Simulation summary

1. C$_{6}$GeSi$_{5}$ (space group No. 156): PBE+D3(BJ) computed min. direct gap 3.123 eV
2. GaAlP2 (space group P3m1): PBE Debye temperature Θ$_{D}$ from the average sound velocity 469.9 K
3. SnBi4Te7 (space group P-3m1), +3.6% biaxial strain in the (0001) plane: rev-vdW-DF2 volume per atom 35.3 Å³ per atom
4. Cl$_{6}$CsLiPb$_{2}$ (space group No. 123), at a pressure of 3 GPa: PBE volume per atom 32.8 Å³ per atom
5. aluminium tantalate (space group No. 36): PBE lattice parameter a 3.629 angstrom, unit cell dimension b 16.12 angstrom, cell length c 5.025 angstrom, ρ 6.146 g/cm^3, average nearest-neighbor distance 1.849 angstrom; vs observed: AlTaO4 (alumotantite, Pbcn): density = 7.47 g/cm³
6. CoMnO$_{3}$ (space group No. 148): PBEsol computed bandgap energy 0.00 eV
7. fluorite-type CoSi2 (space group Fm-3m): PBE electronic density of states near the Fermi level (within about 0.2 eV) 0.354 states/eV per atom, average v$_{F}$ 7.291 10⁵ m/s
8. HfSe$_{4}$Sn (space group No. 164): PBE+D3(BJ) ρ 6.782 g/cm^3, average nearest-neighbor distance 2.695 angstrom, lattice parameter a 3.773 angstrom, cell length c 12.18 angstrom, average Se-site bond length (3 nearest neighbors) 2.695 angstrom
9. GaIn$_{2}$P$_{3}$ (space group No. 119), (001) plane strained biaxially by -3%: SevenNet-0 (machine-learned potential) volume per atom 23.7 Å³ per atom
10. S$_{5}$Ta$_{2}$ (space group No. 139): PBE electronic density of states near the Fermi level (within about 0.2 eV) 0.435 states/eV per atom
11. manganese(II) sulfide (space group No. 36), under +1.5% shear between [100] and [010]: PBEsol largest atomic spin magnetic moment 3.875 μB, strain energy 0.168 meV/atom, shearing stress 0.180 GPa; vs observed: unstrained MnS (α, Fm-3m): ordered moment = 5 μB (for Mn, low temperature, neutron diffraction)
12. AlAs$_{3}$Ga$_{3}$P (space group No. 38), +1.6% strain applied along the [010] axis: LDA m$_{e}$* 0.06 mₑ
13. 4H-germanium: PBE modulus of rigidity (Hill average) 42.56 GPa, E$_{Hill}$ 103.3 GPa, elastic stiffness constant C$_{11}$ 119.6 GPa, elastic stiffness constant C$_{12}$ 31.52 GPa, elastic stiffness constant C$_{13}$ 26.35 GPa, elastic stiffness constant C$_{33}$ 134.8 GPa; vs observed: Ge (Fd-3m): Young's modulus = 131.1 GPa (298 K); Ge (diamond cubic, Fd-3m): shear modulus = 52 GPa (300 K, square root of c44(c11-c12)/2 from single-crystal constants)
14. Al$_{2}$Si (space group No. 164), in the GaAl$_{2}$ lattice: PBE (remark: doubtful) average v$_{F}$ 12.37 10⁵ m/s
15. MoNTi (space group No. 31): PET-OMAD-S (machine-learned potential) wavenumber of the lowest-lying optical phonon at the Brillouin zone centre (negative if imaginary) 157.5 1/cm
16. AgBiCl$_{2}$S (space group No. 63): PBE+D3(BJ) m$_{e}$* 0.36 mₑ
17. Zr2SiC3 (space group Cm): PBEsol ΔE$_{f}$ 0.23 eV/atom
18. Mg3Zn5O8 (space group Pm): PBEsol volume per atom 11.9 Å³ per atom
19. C11b HfPd$_{2}$: WC volume per atom 16.6 Å³ per atom
20. alpha-cristobalite silicon dioxide, (001) plane strained biaxially by +1.5%: PBEsol (remark: without LO-TO splitting) top zone-centre optical mode 1192 1/cm; vs observed: unstrained SiO2 (P41212): highest zone-centre phonon = 1196 cm⁻¹ (powder, infrared spectroscopy)
21. AlAs$_{5}$Ga$_{4}$ (space group No. 44), -2.25% strain applied along the [100] axis: PBEsol m$_{e}$* 0.04 mₑ
22. Cu3Au-type PbPt$_{3}$: LDA volume per atom 16.4 Å³ per atom; vs observed: volume = 16.71 Å³/atom (diffraction)
23. FeInLi$_{2}$O$_{4}$ (space group No. 22): PBE ΔE$_{f}$ -1.62 eV/atom
24. BaSrTiSnO6 (space group Pmmm), at 2.5 GPa: PBE computed min. direct gap 2.890 eV